Computed values

1. ZrAgH (P4/nmm): r2SCAN modulus of elasticity in shear 31 GPa, Young's modulus of elasticity 87 GPa
2. Si(SO4)2 (P21/c): HSE06 net magnetic moment μ 0.0 Bohr magnetons per atom
3. KAcTe2 (R-3m): r2SCANh average volume per atom 42 Å^3/atom
4. Zr11Sn2N10 (R-3m): r2SCAN incompressibility 194 GPa
5. clinopyroxene MgGeO3 (22-1) surface: r2SCAN E_surf 1.2 J/m²
6. TiSiO4 (Pnma): r2SCAN E_form -3.1 eV per atom
7. TlScW2O8 (P-3m1): r2SCAN+rVV10 theoretical density 5.81 g/cm^3, formation energy ΔE_cp relative to the most competing phases 63 meV per atom, cohesive energy (E_coh) 6.34 eV per atom
8. VS2 (P31m): r2SCAN+rVV10 theoretical density 3.60 g/cm^3, formation energy ΔE_cp relative to the most competing phases 24 meV per atom, cohesive energy (E_coh) 4.74 eV per atom
9. Zn2PI (I-42d): HSE06 net magnetic moment μ 0.0 Bohr magnetons per atom
10. LaYAl2O6 (Pmn21), Cu in an interstitial position (Cu(i)): r2SCAN, against HSE06's band edges position of the defect's donor level below E_CBM 1.08 eV, acceptor ionization energy 5.59 eV, distance of the deepest charge transition level from the closer band edge 2.01 eV
11. BaSc2Zr2Sb2S (I4/mmm): r2SCAN surface energy γ of the lowest-energy face in its most stable termination 0.31 J/m²
12. AcTh2NbO8 (102) surface (I-42m): r2SCAN E_surf 1.2 J/m²
13. rock salt BaO: HSE06 calculated minimum vertical gap between the valence and conduction bands 3.27 eV; vs experiment: smallest direct gap 3.98 eV (NaCl type, single crystal, 2 K, direct gap at X point)
14. Mg2Ir2Zn (Immm): a learned potential, on a structure that the potential relaxed and DFT didn't MLIP-relaxed volume (no DFT relaxation) 16.76 Å^3/atom, E_f (MLIP energy and geometry, not DFT-relaxed) -0.237 eV per atom, MLIP energy above competing phases (MLIP-relaxed structure, no DFT relaxation) 79 meV per atom
15. YCu3S3 (Pnma): r2SCAN average volume per atom 17 Å^3/atom
16. Th3AsN3 (P42/mnm): r2SCANh net magnetic moment μ 0.0 Bohr magnetons per atom
17. HfTi2Si6 (010) surface (Cmcm): r2SCAN E_surf 1.8 J/m²
18. TlCu15Zn8Sn8S32 (P-4): r2SCANh average volume per atom 20 Å^3/atom
19. MnTi2O5 (C2/c): r2SCAN theoretical density 4.40 g/cm^3, formation energy ΔE_cp relative to the most competing phases 33 meV per atom, cohesive energy (E_coh) 6.33 eV per atom
20. L12 ScPt3: r2SCAN average volume per atom 16 Å^3/atom; vs experiment: volume 15.50 Å³/atom (diffraction)
21. LiNi15Si6Te6 (P-31m): r2SCAN modulus of elasticity in shear 30 GPa, Young's modulus of elasticity 78 GPa
22. Ta6Au5C4 (P63/mmc): r2SCAN average volume per atom 15 Å^3/atom
23. Ba5(BO3)3Br (P63): r2SCAN+rVV10 theoretical density 4.81 g/cm^3, formation energy ΔE_cp relative to the most competing phases 83 meV per atom, cohesive energy (E_coh) 6.14 eV per atom
24. Ni7H8 (Fm-3m): r2SCAN incompressibility 189 GPa
25. HfZr2WC4 (10-12) surface (P63/mmc): r2SCAN (remark: perhaps lowered by a distortion) E_surf 2.7 J/m²
26. TlMoO3 (Pm-3m): r2SCAN+rVV10 net magnetic moment μ 0.0 Bohr magnetons per atom
27. ZrTe2O8 (P2): r2SCAN theoretical density 5.54 g/cm^3, formation energy ΔE_cp relative to the most competing phases 39 meV per atom, cohesive energy (E_coh) 4.67 eV per atom
28. Ti16Ge8O47Te (P1): HSEsol calculated energy gap including spin-orbit interaction 3.27 eV, theoretical density 2.66 g/cm^3, formation energy ΔE_cp relative to the most competing phases 138 meV per atom
29. N2O (Pnma): an optimally tuned hybrid calculated bandgap 10.9 eV
30. Al2SnS4 (P43212): r2SCAN+rVV10 calculated bandgap 2.4 eV
31. La2CuAlO6 (P21/c), (001) surface: r2SCAN E_surf 1.4 J/m²
32. Ca6Y2O9 (P-3m1): r2SCAN calculated bandgap 4.1 eV